Sc4Hf3Os5 [P4/mmm] / r²SCAN / formation energy: -0.6 eV atom⁻¹
NiPd2Au [P4/mmm, no. 123] / r²SCAN / mass per unit volume: 13.24 g cm⁻³ / energy relative to competing phases: 76 meV per atom / atomisation energy per atom: 4.06 eV atom⁻¹ / electronic DOS g(EF): 0.75 per eV per atom
CsNa2Bi [Fm-3m, no. 225] / r2SCAN+rVV10 / mass per unit volume: 4.81 g cm⁻³ / energy relative to competing phases: 30 meV per atom / atomisation energy per atom: 1.88 eV atom⁻¹
AcBiTe [Pnma, no. 62] / HSE06 / calculated smallest direct band-gap energy Eg,dir: 1.07 eV
TiNbCo4Al2 [R-3m] / r²SCAN / V/N: 13 Å^3/atom
Pd2Ga [Pnma, no. 62] / PBE / shear elastic modulus: 43 GPa / tensile modulus: 118 GPa
Lu2Ni2Pb [P4/mbm], no spin / r²SCAN / V/N: 19 Å^3/atom
cubic CdO2 / r²SCAN / magnetization M: 0.0 μB/atom
Li3NbO4 [P21/m] / r²SCAN / V/N: 12 Å^3/atom [lab value: Li3NbO4 (C2/m): volume 9.39 Å³/atom (20 K, diffraction)]
CaLu2HfO6 [R3, no. 146] / HSE06 / calculated smallest direct band-gap energy Eg,dir: 6.27 eV / mass per unit volume: 8.17 g cm⁻³
La2CoOs3B4 [C2, no. 5] / r²SCAN / formation energy: -0.5 eV atom⁻¹
Mg2CrN3 [Cmc21] / r²SCAN / shear elastic modulus: 41 GPa / tensile modulus: 110 GPa